Computed values

compound & space group & system & measured & theory & remark & result \\
\hline
Fe-Co-Pd compound FeCoPd & I4mm & - & - & DFT-PBEsol & - & softest optical mode frequency at q = 0 (negative if unstable) 70.06 1/cm \\
magnesium zinc tin oxide MgZnSn$_{2}$O$_{6}$ & R3 & Bi-for-Sn substitution (site 2 of 2), 1 in every 8 substituted & - & DFT-PBEsol & - & theoretical largest energy gap near the Fermi level 0.848 eV; theoretical energy of the lowest unoccupied state relative to the highest occupied state 0.000 eV \\
beryllium cadmium zinc telluride BeCd$_{4}$Zn$_{3}$Te$_{8}$ & Pm & - & - & DFT (LDA) & - & a-axis lattice constant 7.533 Å; cell parameter along the b axis 4.318 Å; unit cell dimension c 14.29 Å \\
Ru-Ni compound RuNi & P4/mmm & (110) surface, t$_{film}$ = 5.5 Å & - & DFT-PBE & - & work function Φ 4.81 eV \\
corundum-type Ti$_{2}$O$_{3}$ & - & - & volume 10.53 Å³/atom (diffraction) & DFT-PBE & - & cell volume per atom 10.6 A^3/atom \\
ordered Mg$_{0.5}$Zn$_{0.5}$O & - & thin film exposing the (11$\bar{2}$0) face, ~8 Å thick ({110} of the parent cubic lattice), outermost Zn replaced by Hg & - & DFT-PBEsol & - & electron affinity χ 3.28 eV \\
InGa2As3 & Imm2 & (100) surface, 8.2 Å film & - & PET-MAD-S 1.6 (machine-learned potential) & - & surface energy 0.61 J m⁻² \\
In$_{3}$P$_{2}$Sb & P3m1 & (11$\bar{2}$0) surface, t$_{film}$ = 4.4 Å & - & DFT-HSE06 & - & valence band maximum below the vacuum level 5.59 eV \\
ordered Sn$_{1.5}$Ge$_{0.5}$C & P3m1 & (11$\bar{2}$0) surface, t$_{film}$ = 3.7 Å & - & PET-OMAD-S (machine-learned potential) & - & surface energy 0.81 J m⁻² \\
BaSrZrTiO$_{6}$ & Pmmm & - & - & rigid-ion Morse (force field) & - & shear modulus (VRH average) 95.28 GPa; Young's modulus (Voigt–Reuss–Hill average) 241.3 GPa; highest Γ-point phonon frequency of the simulation cell 900.9 1/cm \\
molybdenum ruthenium iridium oxide MoRu$_{2}$IrO$_{8}$ & Pm & - & - & MACE-MPA-0 (machine-learned potential) & - & cell volume per atom 11.3 A^3/atom \\
chalcopyrite CdGeP$_{2}$ & - & (110) surface, t$_{film}$ = 10.1 Å & CdGeP2 (chalcopyrite, I-42d): electron affinity 3.98 eV & HSE06@PBE & - & electron affinity χ 4.23 eV \\
zirconium nitride ZrN & I4/mmm & neutral H interstitial, biaxially strained by -0.75% in the (001) plane, cell of 32 atoms & - & DFT-PBE & - & average DOS within approximately ±0.4 eV of the Fermi level 0.309 states/eV per atom \\
InGaAlSb3 & P3m1 & (11-20) surface, 8.9 Å film & - & DFT-PBEsol & - & electron affinity χ 4.02 eV \\
LiSb & P4/mmm & neutral Sb-on-Li antisite, 32-atom cell & - & rSCAN & doubtful & average DOS within approximately ±0.4 eV of the Fermi level 0.302 states/eV per atom \\
ZrSSe & P3m1 & ultrathin sheet, 4 ML & - & LAK & - & electron affinity χ 5.22 eV \\
Mn-Co-Tl-Ga compound Mn$_{2}$Co$_{4}$TlGa & R$\bar{3}$m & Li-for-Mn substitution, 1 in every 8 substituted & - & DFT-PBE & - & substitutional energy 0.57 eV \\
antifluorite Mg2Sn & Fm-3m & - & - & DFT-PBE & - & average DOS within approximately ±0.2 eV of the Fermi level 0.090 states/eV per atom \\
zinc-blende CdS & F-43m & (110) surface, 18.5 Å film & bulk CdS (zincblende, F-43m): band gap 2.53 eV (300 K, direct) & DFT-PBEsol & - & theoretical VBM–CBM gap 1.32 eV \\
Ag2PbSiS4 & Aem2 & - & - & RPBE & doubtful: the gap is so narrow that the bands may be inverted & m$_{h}$* (harmonic average over directions) 0.769 m_e \\
zirconium molybdenum phosphide ZrMoP$_{2}$ & Imm2 & - & - & PET-OMat-S (machine-learned potential) & - & shear modulus (VRH average) 81.49 GPa; Young's modulus (Voigt–Reuss–Hill average) 208.4 GPa; isotropic Poisson ratio (VRH) 0.279; polycrystalline P-wave velocity 6.495 km s⁻¹; transverse elastic wave velocity in the polycrystal 3.596 km s⁻¹; θ$_{D}$ from the mean sound velocity 469.3 K \\
Cd$_{3}$SSe$_{2}$ & I$\bar{4}$m2 & - & - & DFT-r2SCAN & - & theoretical largest energy gap near the Fermi level 1.145 eV; theoretical energy of the lowest unoccupied state relative to the highest occupied state 1.145 eV \\
rhombohedral BiI3 & R-3 & sheet, 1 layer & - & PBE+D3(BJ) & - & average electron effective mass 0.37 m_e \\
NbPt2 & Immm & (010) surface, 6.0 Å film & - & DFT-PBE & - & surface energy 2.66 J m⁻² \\
3R-WS2 & R3m & sheet, 2 layers & - & HSE06@PBE & doubtful & electron affinity χ 3.52 eV \\
lead aluminum niobium oxide Pb$_{2}$AlNbO$_{6}$ & Pm & neutral H interstitial, 30-site supercell, all Δμ = 0 relative to the elemental phases & - & LAK & doubtful: it includes the strain energy of another functional's geometry & E$_{form}$ 1.50 eV \\
Zr$_{3}$Ti$_{3}$V$_{2}$C$_{4}$N$_{4}$ & P2/m & - & - & revTPSS & - & average DOS within approximately ±0.4 eV of the Fermi level 0.400 states/eV per atom \\
AgInSTe & R3m & (11$\bar{2}$0) surface, t$_{film}$ = 5.9 Å & - & DFT-PBE & - & average DOS within approximately ±0.2 eV of the Fermi level 0.607 states/eV per atom \\
alpha-AgF$_{2}$ & - & ultrathin sheet, 2 ML & - & r2SCAN+rVV10 & - & work function Φ 7.14 eV \\
CuPt-ordered Ga$_{0.5}$Al$_{0.5}$As & - & (11$\bar{2}$0) surface, t$_{film}$ = 10.0 Å & - & rSCAN & - & valence band maximum below the vacuum level 5.46 eV \\
coloradoite (HgTe) & - & (110) surface, t$_{film}$ = 14.1 Å & bulk HgTe (F-43m): band gap 0 eV (a semimetal, at an unstated temperature) & DFT-PBE & - & theoretical lowest direct band-gap energy E$_{dir}$ 0.257 eV \\
mercury tin nitride HgSnN$_{2}$ & P3m1 & (11$\bar{2}$0) surface, t$_{film}$ = 7.1 Å & - & DFT (LDA) & - & valence band maximum below the vacuum level 5.76 eV \\